| Crystal | Symmetry | Case | Theory | Remark | Maximum zone-center phonon frequency (no LO-TO splitting) [1/cm] | experiment |
|---|---|---|---|---|---|---|
| monoclinic Sc₄TiVNi₆ | No. 12 | under 10 GPa | GGA-PBEsol | without LO-TO splitting | 307 | - |
| trigonal ordered In₀.₅Ga₀.₅N | No. 156 | - | PET-OMAD-S (machine-learned potential) | without LO-TO splitting | 640 | - |
| 3R beta-CuCNS | - | - | PET-OMAD-S (machine-learned potential) | without LO-TO splitting | 2179 | highest zone-centre phonon 2173 cm⁻¹ (3-layer polytype, powder, Raman) |
| tetragonal LaRu₂Ga₂B | No. 123 | - | GGA-PBEsol | without LO-TO splitting | 571 | - |
| Sc2In2AlN5 | R-3m | - | HSE | without LO-TO splitting | 700 | - |
| orthorhombic HfTiC | No. 31 | - | PET-OMat-S (machine-learned potential) | without LO-TO splitting | 615 | - |
| hexagonal Zr₃CN₂ | No. 189 | - | PET-OMAD-S (machine-learned potential) | without LO-TO splitting | 505 | - |
| SrTeF6 | C2/m | - | HSE | without LO-TO splitting | 569 | - |